Computed values

tetragonal SrTiO3 [I4/mcm] by CHGNet 0.3.0 (machine-learned potential) => volume 12.3 Å³ per atom; vs measured: volume 11.84 Å³/atom (diffraction)
(1 0 0)-oriented monoclinic Au9 Hg1 Sn2 surface [C2], 4.4 Å slab by PBE => mean NN distance 2.734 Å, separation of the film's two opposite outermost atomic planes 3.023 Å, minimum nearest-neighbour distance 2.726 Å
NbW2S6 [Cm] by PBE+D3(BJ) => a 11.95 Å, unit-cell parameter b 3.210 Å, c-axis lattice parameter 9.486 Å, ρ 6.852 g/cm^3, mean NN distance 2.411 Å, lattice angle β of the conventional cell 119.6 deg
(0 1 0)-oriented B27 TiSi surface, 7.2 Å slab by PBEsol (remark: doubtful: it includes the strain energy of another functional's geometry) => surface energy γ 2.20 J m-2
(0 0 1)-oriented monoclinic As3 I1 Zn2 surface [C2/c], 7.7 Å slab by PBE => mean NN distance 2.499 Å, separation of the film's two opposite outermost atomic planes 7.256 Å, minimum nearest-neighbour distance 2.419 Å
monoclinic Co1 Fe5 Mn2 [C2/m] by PBEsol => average distance d_avg from Fe to the 8 nearest atoms 2.411 Å, average distance d_avg from Co to the 8 nearest atoms 2.411 Å
cubic Ag2 Al1 Mg1 [Fm-3m] by PBE => formation energy from the elements -0.19 eV per atom
delta3-MoN, neutral O_i center, 32-atom cell, N-rich growth conditions by PBE => defect formation enthalpy ΔHf 4.20 eV